Computed values

## SbInSe2Te, two-dimensional (2D) nanosheet
PET-OMat-S+D3(BJ) (machine-learned potential) results
remark: without LO-TO splitting
top zone-centre optical mode: 190 cm⁻¹

## Mg2Pb (Fm-3m), +1% uniaxial strain along [110]
DFT (PBE) results
remark: without LO-TO splitting
top zone-centre optical mode: 218 cm⁻¹

## Li4ClI3 (P3m1, No. 156)
DFT (LDA) results
remark: without LO-TO splitting
top zone-centre optical mode: 383 cm⁻¹

## Rb2Ca2AsSb (P4mm, No. 99), +0.5% (001) biaxial strain
DFT (PBEsol) results
remark: without LO-TO splitting
top zone-centre optical mode: 206 cm⁻¹

## GeSi7 (Amm2), +1% uniaxial strain along [001], other dimensions held
DFT (PBEsol) results
remark: without LO-TO splitting
top zone-centre optical mode: 495 cm⁻¹

## MgGa2As2 (R-3m, No. 166)
WC results
remark: without LO-TO splitting
top zone-centre optical mode: 274 cm⁻¹

## Nb2RuCo3 (P63/mmc)
PET-OMat-S (machine-learned potential) results
remark: without LO-TO splitting
top zone-centre optical mode: 343 cm⁻¹

## Fe3PtCo4 (P4/mmm)
EAM (force field) results
remark: without LO-TO splitting
top zone-centre optical mode: 328 cm⁻¹

## In3Al3AsSb5 (Pmm2)
MACE-MPA-0+D3(BJ) (machine-learned potential) results
remark: without LO-TO splitting
top zone-centre optical mode: 306 cm⁻¹

## CaZn2O3 (C2, No. 5)
SevenNet-l3i5 (machine-learned potential) results
remark: without LO-TO splitting
top zone-centre optical mode: 494 cm⁻¹

## PTaO4 (Cmmm)
SevenNet-0 (machine-learned potential) results
remark: without LO-TO splitting
top zone-centre optical mode: 872 cm⁻¹

## Zr2Ni (I4/mcm), at 4 GPa
DFT (PBEsol) results
remark: without LO-TO splitting
top zone-centre optical mode: 243 cm⁻¹

## BaK2S2 (P-3m1, No. 164)
DFT (LDA) results
remark: without LO-TO splitting
top zone-centre optical mode: 211 cm⁻¹

## WO2 (tungsten dioxide) (P42/mnm, No. 136), using the PbO2 cell parameters
MACE-MPA-0 (machine-learned potential) results
remark: without LO-TO splitting
top zone-centre optical mode: 426 cm⁻¹

## RbCdSb (P4/nmm), +2.4% biaxial strain in the (001) plane, other dimensions held
DFT (LDA) results
remark: without LO-TO splitting
top zone-centre optical mode: 144 cm⁻¹

## In2GaP2As (Imm2)
PET-OMAD-S+D3(BJ) (machine-learned potential) results
remark: without LO-TO splitting
top zone-centre optical mode: 364 cm⁻¹

## HfNiGe (F-43m, No. 216), +2% (001) biaxial strain
DFT (PBE) results
remark: without LO-TO splitting
top zone-centre optical mode: 230 cm⁻¹

## Cd2PI (P3m1, No. 156), -1.6% (0001) biaxial strain
DFT (LDA) results
remark: without LO-TO splitting
top zone-centre optical mode: 308 cm⁻¹

## Pb2ZrTiO6 (P4mm), +1.2% biaxial strain in the (001) plane
PET-OMat-S (machine-learned potential) results
remark: without LO-TO splitting
top zone-centre optical mode: 782 cm⁻¹

## zinc-blende HgSe (F-43m)
DFT (PBE) results
remark: without LO-TO splitting
top zone-centre optical mode: 114 cm⁻¹
measured: highest zone-centre phonon = 133 cm⁻¹ (90 K, Raman scattering)

## Sb3Se4Br (C2/m)
SevenNet-l3i5 (machine-learned potential) results
remark: without LO-TO splitting
top zone-centre optical mode: 201 cm⁻¹

## Mg2BiBr (R-3m, No. 166)
MACE-MPA-0 (machine-learned potential) results
remark: without LO-TO splitting
top zone-centre optical mode: 192 cm⁻¹

## Pb3Ge2Sn (P3m1, No. 156)
MACE-MPA-0 (machine-learned potential) results
remark: doubtful: it relaxed to a cell whose proportions differ from the given one's by over 8%; without LO-TO splitting
top zone-centre optical mode: 201 cm⁻¹

## Ge3Si5 (Cmm2, No. 35), -0.8% [010] uniaxial strain
MACE-MPA-0 (machine-learned potential) results
remark: without LO-TO splitting
top zone-centre optical mode: 408 cm⁻¹